Simulation summary

| Compound | Symmetry | System | observed | Theory | Remark | Result |
|---|---|---|---|---|---|---|
| fct FePt | - | (110) surface plane, t_film = 5.7 Å | - | WC | - | magnetic moment per atom 1.75 μB/atom |
| YSc2N3 | C2/c | - | - | DFT-PBEsol | - | K_0 194 GPa |
| CsMn2P2 | #139 | neutral Vac_Mn defect, 25-atom supercell | - | DFT-r2SCAN | doubtful: the run may have ended in a false, metastable or unconverged electronic or spin state | density of states within about 0.4 eV of the Fermi energy 0.455 states/eV per atom; spin polarization near the Fermi level -35.24 %; M_tot per cell 18.28 Bohr magnetons; highest spin moment of any atom 2.104 Bohr magnetons |
| NZr | - | (10-10)-oriented film, slab thickness of about 11 Å | - | DFT-PBEsol | - | a 3.169 angstrom; lattice constant b 5.639 angstrom; mean nearest-neighbour (NN) spacing 2.237 angstrom; vertical distance between the top and bottom atoms 9.448 angstrom |
| α-GeSe | - | 2D sheet, 5-layer-thick film | GeSe (orthorhombic layered, Pnma): ionisation energy = 5.48 eV (XPS) | DFT-HSE06 | - | IP 4.84 eV |
| Ge2PbSi | #160 | (11-20) surface plane, t_film = 4.2 Å | - | PBEsol+D3(BJ) | - | IP 4.70 eV |
| MoNbAs2 | P-3m1 | (10-10) surface, 14.4 Å film | - | RPBE | - | density of states within about 0.2 eV of the Fermi energy 0.521 states/eV per atom |
| wurtzite AlN | P63mc | (11-20) surface, 9.4 Å film | AlN (wurtzite, P63mc): electron affinity = 1.9 eV (298 K) | LAK | - | electron affinity χ 2.58 eV |
| CGe3Si4 | #215 | - | - | DFT-r2SCAN | - | density of states within about 0.4 eV of the Fermi energy 0.055 states/eV per atom; enthalpy of mixing ΔH_mix from the F-43m end members SiGe and SiC 283.9 meV per atom |
| zircon-type HfO4Si | - | (110) surface plane, t_film = 7.0 Å | - | DFT-PBE | - | electron affinity χ 3.62 eV |
| MgTe | #225 | (001) surface plane, t_film = 9.0 Å | - | TPSS | - | electron affinity χ 4.30 eV |
| C2CrMo | #194 | - | - | DFT-PBEsol | - | density of states within about 0.4 eV of the Fermi energy 0.376 states/eV per atom |
| monoclinic NaOH | P21/m | (010) surface, 5.1 Å film | - | SCAN | doubtful: it includes the strain energy of another functional's geometry | surface energy γ 0.60 J/m^2 |
| NiCu | Pm-3m | (110) surface, 4.0 Å film | - | MEAM (force field) | - | surface energy γ 1.13 J/m^2 |
| S6Sb8Se5Te | #6 | - | - | r²SCAN+D3(BJ) | - | CBM effective mass 0.28 m₀ |
| GaAl5As6 | P3m1 | neutral H interstitial, 36-atom cell, from the pure elements | - | DFT-PBEsol | - | ΔE_f 1.46 eV |
| AuInSeTe | R3m | Pb substituting for In, 1 in 7 | - | DFT-PBE | - | energy of substitution -0.13 eV |
| C5Ge3Pb4Si4 | #6 | - | - | MACE-MPA-0 (machine-learned potential) | - | V/N 18.4 Å3/atom |
| SSeW | #164 | 2D sheet, 3-layer-thick film | - | HSE06@PBE | doubtful | electron affinity χ 3.98 eV |
| moganite (O2Si) | - | (001) surface plane, t_film = 10.3 Å | O2Si (amorphous): ionisation energy = 9.4 eV | HSE06@PBE | - | IP 8.06 eV |
| Ag4IrPt3 | #187 | - | - | DFT-PBE | - | V/N 16.3 Å3/atom |
| 2H-CuAlO2 | P63/mmc | (11-20) surface, 4.3 Å film | - | DFT-PBEsol | - | theoretical direct band gap 1.345 eV |
| Ca2CdGe | #69 | Hf_Ca defect (14-fold site), 6.25% Hf doping | - | DFT-PBE | - | a 8.104 angstrom; lattice constant b 9.908 angstrom; c 10.06 angstrom; average of the 14 shortest interatomic distances from the doping site 3.361 angstrom; lattice volume change on a per-atom basis -2.092 % |
| C3Si5 | - | 2D sheet | - | DFT-r2SCAN | - | IP 4.97 eV |
| S4SnZr | #74 | (110) surface plane, t_film = 5.1 Å | - | DFT-PBE | - | IP 5.96 eV |
| As4CZr4 | #139 | (100) surface plane, t_film = 7.0 Å | - | SevenNet-0 (machine-learned potential) | - | surface energy γ 0.76 J/m^2 |
| AsGaHfNi2 | #107 | - | - | MACE-MPA-0 (machine-learned potential) | - | softest optical mode frequency at q = 0 (negative if unstable) 77.98 cm^-1 |
| Cd2MgO4Zn | #6 | neutral Mg_Zn defect, 32-atom simulation cell, with respect to the elemental phases | - | DFT-PBEsol | - | ΔE_f -2.47 eV |
| fcc Au | - | (111) surface plane, t_film = 7.1 Å | - | DFT-PBE | - | density of states within about 0.2 eV of the Fermi energy 0.322 states/eV per atom |
| W3Mo2 | C2/m | (100) surface, 19.2 Å film | - | DFT-r2SCAN | doubtful: it includes the strain energy of another functional's geometry | surface energy γ 3.70 J/m^2 |
| Hf6S6SeTe5 | - | 2D sheet | - | DFT-PBEsol | - | IP 5.20 eV |
| ClNZr | #166 | 2D sheet, layer number N = 1 | - | PET-MAD-S 1.6+D3(BJ) (machine-learned potential) | - | energy of cleavage 0.26 J/m^2 |